Simulation summary

At the DFT-PBEsol level, cubic sodium niobate (pressurized to 4 GPa) shows a volume of 12.0 Å³/atom. As measured, NaNbO3 (Pm-3m) at ambient pressure has a volume of 12.24 Å³/atom (diffraction).
According to HSE06+BSE, theta-Al2O3 (C2/m) (+1.12% shear strain between [100] and [010]) has a refractive index at 589 nm with excitons of 1.802. Experimentally, unstrained Al2O3 (sapphire, R-3c) has a refractive index of 1.765 (at 643 nm).